Calculated properties

Within r2SCAN, a (210)-oriented surface of YRh4Ge2 (yttrium rhodium germanide) in Pnma is found to have a workfunction of 3.7 eV. Within r2SCAN, a (301)-oriented surface of Fe-Pd compound FePd8 in I4/mmm is found to have a workfunction of 5.0 eV. A (10-11)-oriented surface of YCu2P2 (yttrium copper phosphide) in P-3m1 was studied in r2SCAN, where its workfunction equals 4.4 eV. A (110)-oriented surface of ScTi2N3 (scandium titanium nitride) in I4/mmm was studied in r2SCAN, where its workfunction equals 2.5 eV. The (11-20) surface of Ti3PtN in R-3c was studied in r2SCAN, where its workfunction equals 2.8 eV. The (10-10) surface of hcp Ag in P63/mmc was studied in r2SCAN, where its workfunction equals 4.4 eV. In the lab, Ag (fcc polycrystalline, Fm-3m) shows a work function of 4.4 eV (UPS). A (11-1)-oriented surface of LiAg3O4 (lithium silver oxide) in P-1 was studied in r2SCAN, where its workfunction equals 5.8 eV. A (201)-oriented surface of ZrTiC (zirconium titanium carbide) in C2/m was studied in r2SCAN, where its workfunction equals 3.6 eV. Within r2SCAN+rVV10, the (10-14) Sc2CO surface in R-3m is found to have a workfunction of 3.4 eV. the (100) In4SbTe3 surface in I4/mmm was studied in r2SCAN+rVV10, where its workfunction equals 4.5 eV. Within r2SCAN, a (100)-oriented surface of La-Zr-Pd compound La3ZrPd12 in Im-3m is found to have a workfunction of 4.1 eV. A (221)-oriented surface of Hf2CuSi2 (hafnium copper silicide) in P4/mbm was studied in r2SCAN, where its workfunction equals 4.2 eV. A (0001)-oriented surface of KCu3Te3 (potassium copper telluride) in R-3 was studied in r2SCAN, where its workfunction equals 1.5 eV. Within r2SCAN, a (110)-oriented surface of ZrTa2N (zirconium tantalum nitride) in P4/nmm is found to have a workfunction of 4.0 eV. The (30-31) surface of BaAg3Cd2 in P6/mmm was studied in r2SCAN, where its workfunction equals 3.2 eV. Within r2SCAN, a (230)-oriented surface of Sc-Cu-Al compound Sc11Cu4Al9 in Cmmm is found to have a workfunction of 4.0 eV. Within r2SCAN, a (01-13)-oriented surface of Fe-Ni compound Fe7Ni2 in P-3m1 is found to have a workfunction of 4.8 eV. A (111)-oriented surface of BaW2O6 (barium tungsten oxide) in Cmcm was studied in r2SCAN, where its workfunction equals 4.4 eV. A (113)-oriented surface of Y-Pd-Ga compound Y4Pd3Ga16 in P4/mmm was studied in r2SCAN, where its workfunction equals 4.1 eV. A (111)-oriented surface of Nb-Al compound NbAl3 in Pm-3m was studied in r2SCAN+rVV10, where its workfunction equals 4.5 eV. In the lab, NbAl3 (I4/mmm) shows a work function of 3.42 eV. A (201)-oriented surface of HfTa3C4 (hafnium tantalum carbide) in Cmmm was studied in PBEsol, where its workfunction equals 3.5 eV. Within r2SCAN+rVV10, the (01-11) surface of ScNi2In2 in P-3m1 (no spin) is found to have a workfunction of 4.2 eV. A (20-1)-oriented surface of Pd-Ag-Bi compound Pd3AgBi in P21/m was studied in r2SCAN+rVV10, where its workfunction equals 4.7 eV. the (110) Heusler SnTiCo2 surface was studied in r2SCAN, where its workfunction equals 4.5 eV.